Simulation summary

- M'-LuTaO4 in P2/c: r²SCAN average volume per atom 11.9 Å³/atom [experiment: volume 11.92 Å³/atom (diffraction)]
- Sr2Sb2O2Se3 in C2/c, No. 15: r²SCAN average volume per atom 25.1 Å³/atom [experiment: Sr2Sb2O2Se3 (P21/c): volume 24.05 Å³/atom (295 K, diffraction)]